N12 run on RuPd4CoSi3 (Amm2) finished: volume = 13.4 Å³/atom
GGA-PBEsol run on Li₇O₆Ta (R3), biaxially strained by +1% in the (101̄0) plane finished: volume = 9.3 Å³/atom
HSE run on SiSe₂ (silicon diselenide) (P2₁/c) finished: volume = 27.1 Å³/atom; vs observed: SiSe2 (Ibam): volume = 28.25 Å³/atom (diffraction)
PET-MAD-S 1.6 (machine-learned potential) run on AlGa₂InN₂P₂ (P2), uniaxially strained by -2% along [010] finished: volume = 16.3 Å³/atom
GGA-PBEsol run on SiC2N4 (Pn-3m), +3.6% biaxial strain in the (111) plane finished: volume = 20.6 Å³/atom
r²SCAN run on AlFe₂InRh₂Ti₂ (P4̄m2) finished: volume = 13.8 Å³/atom
r2SCAN+rVV10 run on Cl₄MoOTl (C2), uniaxially strained by +2% along [001] finished: volume = 23.6 Å³/atom
SCAN+rVV10 run on Au₄PtSc₅ (P4/mmm) finished: volume = 18.5 Å³/atom